Calculated properties

La8Ge3AsTe4 (R-3m), neutral Ge monovacancy, 32-atom cell, from the pure elements; hybrid DFT (HSE06) (remark: doubtful: it includes the strain energy of another functional's geometry); formation energy 2.79 eV
NaMoF6 (Fm-3m); DFT (r2SCAN); V/N 17.7 Å^3/atom [expt.: volume = 17.19 Å³/atom (diffraction)]